{"compound": "gamma-nickel orthosilicate", "system": "Hf at the Ni position, 1 in every 8 substituted", "method": "HLE17", "calculated widest gap in the density of states around EF [eV]": 0.561, "calculated E_LUMO − E_HOMO [eV]": 0.000}
{"compound": "PtCoIr2", "space_group": "P4mm, No. 99", "system": "Rh at the Co position, 1 in every 8 substituted", "method": "r²SCAN", "density of electronic states g(E) within roughly 0.4 eV on either side of the Fermi level [states/eV per atom]": 1.000, "near-EF spin polarization [%]": -13.41, "total spin magnetic moment of the cell [Bohr magnetons]": 12.67, "maximum spin magnetic moment on a single atom [Bohr magnetons]": 1.973}
{"compound": "In5AgY", "space_group": "P4/mmm, No. 123", "method": "optPBE-vdW", "density of electronic states g(E) within roughly 0.4 eV on either side of the Fermi level [states/eV per atom]": 0.437}
{"compound": "GaIn2Co4Ru", "space_group": "I4mm, No. 107", "method": "BEEF-vdW", "calculated electronic band gap [eV]": 0.00}
{"compound": "ordered Sc0.4In0.4Ga0.2N", "space_group": "Immm, No. 71", "system": "Cd at the Sc position, 1 in every 6 substituted", "method": "DFT-LDA", "remark": "doubtful: it includes the strain energy of another functional's geometry", "substitution energy [eV]": 6.42}
{"compound": "Re8USc3", "space_group": "P3m1, No. 156", "method": "GGA-PBEsol", "formation energy [eV per atom]": -0.17}
{"compound": "GeSi13", "space_group": "R3", "method": "r²SCAN", "unit-cell edge length a [angstrom]": 10.21, "cell parameter along the c axis [angstrom]": 9.453}
{"compound": "ordered Ga0.25Al0.75N", "space_group": "Cc, No. 9", "system": "O at the N position (site 4 of 4), 1 in every 16 substituted", "method": "MS-PBEl", "calculated widest gap in the density of states around EF [eV]": 2.929, "calculated E_LUMO − E_HOMO [eV]": 0.000, "measured": "Ga0.25Al0.75N (alloy, wurtzite, P63mc): band gap = 5.25 eV (film, 300 K, deep-UV photoluminescence)"}
{"compound": "InBaTeO6", "space_group": "P312, No. 149", "system": "neutral vacant O site, supercell of 27 atoms", "method": "optPBE-vdW", "density of electronic states g(E) within roughly 0.4 eV on either side of the Fermi level [states/eV per atom]": 0.608}
{"compound": "BiRuO4", "space_group": "P2_1/c, No. 14", "method": "r²SCAN", "density of electronic states g(E) within roughly 0.4 eV on either side of the Fermi level [states/eV per atom]": 0.593}
{"compound": "AlNb4GeC2", "space_group": "P-6m2, No. 187", "system": "neutral vacant Nb site (site 2 of 2), pure-element reservoirs, 32-atom supercell", "method": "BEEF-vdW", "remark": "doubtful: it includes the strain energy of another functional's geometry", "energy of formation [eV]": 3.98}
{"compound": "RhPd4Cu5", "space_group": "P4/mmm", "system": "neutral Cu-on-Pd antisite (site 1 of 2), 40-atom cell", "method": "GGA-PBEsol", "density of electronic states g(E) within roughly 0.4 eV on either side of the Fermi level [states/eV per atom]": 1.037, "near-EF spin polarization [%]": -9.55, "total spin magnetic moment of the cell [Bohr magnetons]": 4.107, "maximum spin magnetic moment on a single atom [Bohr magnetons]": 0.665}